AgNbO3 (Pbcm) by SCAN => unit-cell parameter a 5.564 Å, unit-cell edge length b 5.635 Å, c 15.534 Å; vs expt.: a = 5.546, b = 5.603, c = 15.636 Å (292 K, diffraction, on the paper's own axes)
bixbyite In2O3 (Ia-3) by r2SCAN0 => c33 279 GPa, c44 72.8 GPa, c66 72.8 GPa
fcc metallic rhodium by revPBE => G_iso 146 GPa, isotropic modulus of elasticity E 366 GPa, isotropic Poisson's ratio 0.251, c11 392 GPa, c12 171 GPa, c13 171 GPa; vs expt.: shear modulus = 149.19 GPa (298 K, average of experimental values), Young's modulus = 386 GPa (fcc), Poisson's ratio = 0.258, C11 = 412.6 GPa (single crystal, 300 K), C12 = 194 GPa (single crystal)
V2GeC (P63/mmc) by AM05 (remark: without LO-TO splitting) => highest Γ-point phonon frequency 707 cm⁻¹
α-copper(I) azide by BLYP => calculated band gap 2.90 eV; vs expt.: band gap = 4.17 eV
L12 YPt3 (Pm-3m) by r2SCAN+D3 => volume per atom 16.9 Å³ per atom; vs expt.: volume = 16.93 Å³/atom (diffraction)
zinc-blende aluminum arsenide (F-43m) by vdW-DF2 => calculated Eg (direct) 1.28 eV; vs expt.: smallest direct gap = 3.1 eV (zincblende, low temperature)
Nd2Te3 (neodymium sesquitelluride) (Pnma) by vdW-DF2 => ΔEf -1.47 eV/atom; vs expt.: Nd2Te3 (phase not stated): formation enthalpy = -190 kcal/mol (298 K)
cubic Laves phase HfCo2 by r2SCAN meta-GGA => magnetization M 0.68 μ_B/atom
ε-iron monosilicide (P213) by revTPSS => longitudinal sound speed 8.46 km/s, S-wave velocity VS 5.04 km/s, Debye temperature 755 K; vs expt.: Debye temperature = 690 K (from elastic constants, ultrasonic elastic constants)
cryolite (trisodium hexafluoroaluminate) by revPBE (remark: of the electrons alone, at long wavelengths) => index of refraction 1.36, birefringence Δn 0.00161; vs expt.: refractive index = 1.3389 (cryolite, monoclinic, at 589 nm), size of the birefringence = 0.001 (cryolite, single crystal, at 589 nm)
Hf2SnC MAX phase (P63/mmc) by r2SCAN meta-GGA => ΔEf -0.83 eV/atom
β-PbO2 (P42/mnm) by LAK => unit-cell parameter a 5.038 Å, c 3.451 Å; vs expt.: a = 4.961, c = 3.385 Å (β, rutile structure, powder diffraction)
wulfenite (lead(II) molybdate) by HSE06, corrected for spin-orbit coupling => calculated Eg (direct) 3.95 eV
Cs3Sb2I9 (cesium antimony iodide) (P-3m1), geometry from r2SCAN plus rVV10 nonlocal correlation by evGW0 => calculated band gap 2.51 eV; vs expt.: band gap = 2.05 eV (layered perovskite)
ReB4 (rhenium tetraboride) (P63/mmc) by r2SCAN+rVV10 => ΔEf -0.20 eV/atom
Tl3PS4 (Pnma) by AM05 => unit-cell parameter a 8.972 Å, unit-cell edge length b 10.849 Å, c 9.093 Å; vs expt.: a = 8.733, b = 10.849, c = 8.959 Å (diffraction, on the paper's own axes)
alamosite (lead metasilicate) by revPBE+D3 => volume per atom 15.0 Å³ per atom; vs expt.: volume = 14.93 Å³/atom (diffraction)
C15 ZrCr2 by r2SCAN+D3 => Cr spin magnetic moment ms 2.34 μB
HoMnO3 (holmium manganite) (P63cm) by RPBE => B0 135 GPa
Ba3Er2P4S16 (Pbcn) by r2SCAN0 (remark: 4f levels left out) => calculated Eg (direct) 4.42 eV
Sr2CuO2Br2 (I4/mmm) by r2SCANh => ΔEf -2.22 eV/atom
Li2In2GeSe6 (Cc) by GGA-PBE => unit-cell parameter a 12.971 Å, unit-cell edge length b 7.616 Å, c 12.906 Å, lattice parameter β 109.87 degrees; vs expt.: a = 12.723, b = 7.453, c = 12.67 Å (single crystal, 296 K, single-crystal diffraction, on the paper's own axes)
CaMgSi (calcium magnesium silicide) (Pnma) by rVV10 => unit-cell parameter a 7.454 Å, unit-cell edge length b 4.424 Å, c 8.295 Å; vs expt.: a = 7.482, b = 4.432, c = 8.313 Å (on the paper's own axes)